{"formula": "TlSe-type TlInS2", "sg": "I4/mcm", "xc": "HSE06@PBE", "computed band gap [eV]": 1.42, "experiment": "TlInS2 (monoclinic layered, C2/c): band gap 2.23 eV (300 K, optical measurements)"}
{"formula": "Sc2AlN3", "sg": "P-3m1", "case": "-0.8% uniaxial strain along [0001]", "xc": "DFT (PBEsol)", "lowest optical phonon at the zone centre (negative if imaginary) [cm⁻¹]": 190.0}
{"formula": "GST124", "sg": "R-3m", "xc": "rev-vdW-DF2", "density of states within about 0.2 eV of the Fermi level [states/eV per atom]": 0.302, "energy relative to the I-4m2 structure [meV/atom]": -25.19}
{"formula": "CdHgS2", "sg": "P4/mmm", "xc": "DFT (PBE)", "density of states within about 0.2 eV of the Fermi level [states/eV per atom]": 0.244, "mean Fermi velocity [10⁵ m/s]": 4.876}
{"formula": "willemite-II silicon nitride", "xc": "DFT (LDA)", "energy relative to the P31c structure [meV/atom]": 76.82}
{"formula": "CaLu2ZrCu4", "sg": "R-3m", "xc": "DFT (PBE)", "volume [Å³ per atom]": 19.7}
{"formula": "VWN2", "sg": "Imm2", "case": "biaxially strained by +2% in the (010) plane, cell otherwise fixed", "xc": "rev-vdW-DF2", "density of states within about 0.2 eV of the Fermi level [states/eV per atom]": 0.543, "mean Fermi velocity [10⁵ m/s]": 3.622}
{"formula": "Ca5ZnO6", "sg": "P-6m2", "case": "-1.5% biaxial strain in the (0001) plane", "xc": "DFT (r2SCAN)", "lattice constant a [Å]": 3.889, "lattice constant c [Å]": 14.11, "density [g/cm³]": 3.250, "mean distance to the nearest neighbour [Å]": 2.216, "shortest distance from Zn to its first shell of neighbours [Å]": 2.166, "longest distance from Zn to its first shell of neighbours [Å]": 2.245}
{"formula": "Ba2SrCr3O9", "sg": "P1", "xc": "PBE+U", "net magnetic moment [μB per atom]": 0.40}
{"formula": "lithium fluoride", "case": "pressurized to 10 GPa", "xc": "DFT (LDA)", "remark": "doubtful", "hole mass (harmonic mean over directions) [m_e]": 2.176}
{"formula": "Sr2TiZrO6", "sg": "P4/mmm", "xc": "hybrid DFT (HSE06)", "computed smallest direct gap [eV]": 3.874}
{"formula": "tellurium dioxide", "sg": "P4_32_12", "xc": "DFT (PBE)", "lattice constant a [Å]": 4.976, "lattice constant c [Å]": 7.628, "density [g/cm³]": 5.612, "mean distance to the nearest neighbour [Å]": 1.912, "shortest distance from O to its first shell of neighbours [Å]": 1.912, "longest distance from O to its first shell of neighbours [Å]": 1.912, "experiment": "a = 4.81, c = 7.613 Å (paratellurite, tetragonal), density 5.99 g/cm³ (paratellurite, 298 K)"}